Computed values

HSE06 gives Ag4HgGe2S7 [Cc] (remark: doubtful: it includes the strain energy of another functional's geometry) an energy of formation of -0.3 eV/atom.
r²SCAN+SOC gives TaW3Mo8 [Immm] an energy of formation of -0.1 eV/atom.
SCAN+rVV10 gives a two-dimensional (2D) nanosheet of CaTlTeI [R3m] (1 layer thick) an energy of formation of -1.2 eV/atom.
MACE-MPA-0 (machine-learned potential) predicts that U3O8 [P-62m] has an energy of formation of -3.4 eV/atom. As measured, U3O8 (alpha) has a formation enthalpy of -3574.8 kJ/mol, or -3.3682 eV/atom (298 K).
r2SCAN gives AuSnSb2 [Cmmm] an energy of formation of 0.0 eV/atom.
vdW-DF3-opt1 gives GeBi2Te4 [I-4m2] an energy of formation of 0.0 eV/atom. Experiment gives GeBi2Te4 (R-3m) a formation enthalpy of -0.2218 eV/atom (powder, 298 K, EMF of concentration cells).
LDA gives a two-dimensional (2D) nanosheet of ZrSHBr [R3m] (1 layer thick) (remark: doubtful: it includes the strain energy of another functional's geometry) an energy of formation of -1.4 eV/atom.
PET-OMat-S (machine-learned potential) predicts that WNiAl [Cmmm] (remark: doubtful: it relaxed to a cell whose proportions differ from the given one's by over 8%) has an energy of formation of -0.1 eV/atom.